DFT results

GGA-PBE predicts that Ti2HfVO8 (Pm) has a maximum local spin moment of 0.900 μB and an enthalpy of mixing ΔH_mix from the Pmn21 end members TiVO4 and TiHfO4 of 5.685 meV/atom.
GGA-PBE predicts that the (001) surface of CrF2 (P21/c) (4.7 Å film) has a maximum local spin moment of 3.781 μB.
optB88-vdW predicts that O substituting for Cl in ZrPCl (P3m1) (under +2.4% of biaxial strain in the (0001) plane, 1 in 9) has a maximum local spin moment of 0.142 μB.
GGA-PBE gives CrTaO4 (Cmmm) a maximum local spin moment of 2.391 μB, a Hill shear modulus of 102.2 GPa, a polycrystalline Young's modulus (Hill) of 264.6 GPa, an isotropic Poisson ratio (VRH) of 0.295, a polycrystalline longitudinal elastic wave velocity vl of 6.878 km s⁻¹ and a shear sound speed (polycrystalline) of 3.710 km s⁻¹. In the lab, CrTaO4 (alloy, P42/mnm) shows a shear modulus of 107 GPa and a Young's modulus of 268 GPa.